Cu2MgGeTeSe3 (Cm)
functional: HSE
theoretical smallest direct gap: 1.123 eV

NaGaS2 (I-42d), on the lattice of AgGaS2
functional: GGA-PBEsol
lowest optical phonon at the zone centre (negative if imaginary): 16.92 cm⁻¹
mean electronic relative permittivity: 4.654
long-wavelength refractive index (mean over directions): 2.157
birefringence (extraordinary less ordinary index): 0.129

HgZnSTe (I212121)
functional: DD-r2SCANH
theoretical smallest direct gap: 1.258 eV

ScY3S4 (Pm-3m)
functional: GGA-PBEsol
density of states within about 0.4 eV of the Fermi level: 0.467 states/eV per atom
shear modulus (Hill average): 49.19 GPa
Young's modulus (Hill average): 127.6 GPa
highest zone-centre vibration of the computed cell: 319.8 cm⁻¹
energy of mixing from ScS and YS in the Fm-3m structure: 28.32 meV/atom
Poisson's ratio (Hill average): 0.297

AlIrRuTa (Pmmm), on the lattice of TaRuIrCo
functional: r²SCAN
theoretical band gap: 0.00 eV

Mn3Pt2 (P4/mmm), +2% uniaxial strain along [100]
functional: PBEsol+DMFT
remark: not the ground state
largest lasting moment of a d shell in the paramagnet: 3.887 μB
largest instantaneous moment of a d shell: 3.998 μB

Al5Ru3 (P4mm)
functional: r²SCAN
phonon-limited resistivity at 300 K: 39.2 μΩ cm

NbMo2VC4 (Cmmm)
functional: HSE12s
volume: 9.9 Å³ per atom

K4SeSO6 (P3m1)
functional: r²SCAN
lattice constant a: 6.047 Å
lattice constant c: 6.971 Å
density: 2.734 g/cm³
mean distance to the nearest neighbour: 2.023 Å
shortest distance from O to its first shell of neighbours: 1.532 Å
longest distance from O to its first shell of neighbours: 1.691 Å

Pb3PtSr (I4mm), at 5 GPa
functional: GGA-PBEsol
volume: 26.6 Å³ per atom

Pt3PdFe4 (I4/mmm)
functional: PET-OMat-S (machine-learned potential)
lowest optical phonon at the zone centre (negative if imaginary): 64.96 cm⁻¹

Sc3Ru2Ir (P4/mmm)
functional: HSE
volume: 16.2 Å³ per atom

Al2CdSeTe3 (P1)
functional: LDA
remark: doubtful: it includes the strain energy of another functional's geometry
formation energy: -0.49 eV per atom

Ca2SSe (P4/mmm)
functional: GGA-PBEsol
volume: 23.8 Å³ per atom

ZnLiH3 (R-3c)
functional: GGA-PBEsol
remark: doubtful
hole mass (harmonic mean over directions): 2.218 m_e

ordered Al0.2In0.4Ga0.4As (Cm)
functional: HSE
formation energy: -0.44 eV per atom

GaCu2Zr (Fm-3m), -2.25% uniaxial strain along [111]
functional: GGA-PBEsol
theoretical band gap: 0.00 eV

LuYAt6 (Amm2)
functional: r2SCAN+D3(BJ)
density: 7.467 g/cm³
mean distance to the nearest neighbour: 3.125 Å
lattice constant a: 11.67 Å
lattice constant b: 4.065 Å
lattice constant c: 14.28 Å
mean distance from Lu to its 6 nearest neighbours: 3.109 Å

TiAgCuFr2Se4 (C222)
functional: HISS+SOC
theoretical smallest direct gap: 3.119 eV
hole mass (harmonic mean over directions): 0.780 m_e
shear modulus (Hill average): 14.82 GPa
Young's modulus (Hill average): 36.96 GPa
Poisson's ratio (Hill average): 0.247
longitudinal speed of sound in a polycrystal: 2.731 km/s

CMo2 (P-3m1), +0.75% biaxial strain in the (10-10) plane
functional: PET-OMAD-S (machine-learned potential)
volume: 12.4 Å³ per atom

Mg5CdS4Te2 (P3m1)
functional: r²SCAN
volume: 26.5 Å³ per atom

TiZrHfSe6 (P312)
functional: r2SCAN+D3(BJ)
volume: 24.2 Å³ per atom

Bi2STeCl2 (P3m1), +2% uniaxial strain along [0001]
functional: LDA
theoretical band gap: 0.91 eV

TaNb2Si2C5 (P3m1)
functional: r²SCAN
lowest optical phonon at the zone centre (negative if imaginary): 68.19 cm⁻¹

ordered In0.6Al0.4P0.4Sb0.6 (R3m), +3% uniaxial strain along [1-100]
functional: N12
volume: 28.5 Å³ per atom

In4Sb3Bi (P-43m)
functional: AM05
remark: without LO-TO splitting
highest zone-center phonon: 165 cm⁻¹

V3NbC4 (Pm-3m)
functional: PET-OMAD-S (machine-learned potential)
volume: 9.4 Å³ per atom

Al2S3 (C2/m)
functional: PET-OMat-S (machine-learned potential)
volume: 18.3 Å³ per atom

In2Se5 (I4/m)
functional: GGA-PBEsol
volume: 26.6 Å³ per atom

Hg2PCl2 (C2/m)
functional: LDA
volume: 22.7 Å³ per atom

Mg2PN3 (Cmc2_1), +1% biaxial strain in the (100) plane
functional: GGA-PBEsol
volume: 11.0 Å³ per atom
measured: unstrained Mg2PN3 (Cmc21): volume 10.87 Å³/atom (diffraction)

Mg2GeZnO4 (Pmm2), on the lattice of Mg2SnZnO4
functional: rVV10
theoretical band gap: 1.38 eV